- SnSiGe2 (Fmm2), +2% biaxial strain in the (001) plane: PBEsol V/N 26.8 A^3/atom
- tantalum tungsten nitride TaW2N3 (P-6m2): PET-OMAD-S (machine-learned potential) V/N 10.3 A^3/atom
- Mg2HgIn2Pb intermetallic (Pm): PBEsol V/N 24.0 A^3/atom
- Ga5BN4As2 (P3m1): r²SCAN V/N 13.5 A^3/atom
- GeSi2 (I-4m2), (001) biaxial strain, ε = -0.5%: LDA V/N 20.5 A^3/atom
- H4NiO2Cl2 (C2/m): PBE V/N 12.6 A^3/atom
- Li2Mn2CoO8 (C2/m), -2% biaxial strain in the (001) plane: PBEsol (remark: doubtful) V/N 9.8 A^3/atom
- Ge2Ga2Te5 (R3m), (0001) biaxial strain, ε = +1.5%: LDA V/N 26.2 A^3/atom
- HgCsAs3O6 (R3): MACE-MPA-0 (machine-learned potential) V/N 21.5 A^3/atom
- titanium tantalum oxide TiTaO4 (Cmmm), (100) biaxial strain, ε = -1%: SevenNet-0 (machine-learned potential) V/N 11.3 A^3/atom
- SOD-magnesium oxide, (001) biaxial strain, ε = -2%: PET-OMAD-S (machine-learned potential) V/N 14.2 A^3/atom [expt.: unstrained MgO (Fm-3m): volume 9.34 Å³/atom (296 K, diffraction)]
- RuPtPdNi intermetallic (Pmmm): PBEsol V/N 13.4 A^3/atom
- TaSbO5 (Pm): PBE V/N 14.1 A^3/atom
- NbRu2CN2 (Pm): MACE-MPA-0 (machine-learned potential) V/N 10.9 A^3/atom
- WMo3 intermetallic (P2/m), uniaxial strain ∥ [001]: +2.4%: EAM (force field) V/N 15.9 A^3/atom
- cobalt iridium nickel silicide CoIr3Ni2Si3 (P3m1): MACE-MPA-0 (machine-learned potential) V/N 13.9 A^3/atom
- barium magnesium platinum oxide BaMgPt6O8 (Pm-3): PBE V/N 12.7 A^3/atom
- Ag2CuSn intermetallic (Fm-3m): PBEsol V/N 17.0 A^3/atom
- gallium aluminum arsenide GaAlAs2 (P3m1): GFN1-xTB (tight binding) V/N 22.8 A^3/atom
- LaB6 (Pm-3m), -0.75% uniaxial strain along [001]: PET-OMat-S (machine-learned potential) V/N 10.2 A^3/atom [expt.: unstrained LaB6 (Pm-3m): volume 10.26 Å³/atom (diffraction)]
- SnCsBrI2 perovskite (P4/mmm), (001) biaxial strain, ε = -0.75%: PBEsol V/N 43.4 A^3/atom
- GaBAs2 (R3m): vdW-DF-C09 V/N 18.4 A^3/atom
- indium gallium antimonide InGa6Sb7 (R3m), uniaxial strain ∥ [11-20]: -2%: r²SCAN V/N 29.4 A^3/atom
- tolbachite (copper(II) chloride): rev-vdW-DF2 V/N 21.4 A^3/atom [expt.: volume 21.92 Å³/atom (diffraction)]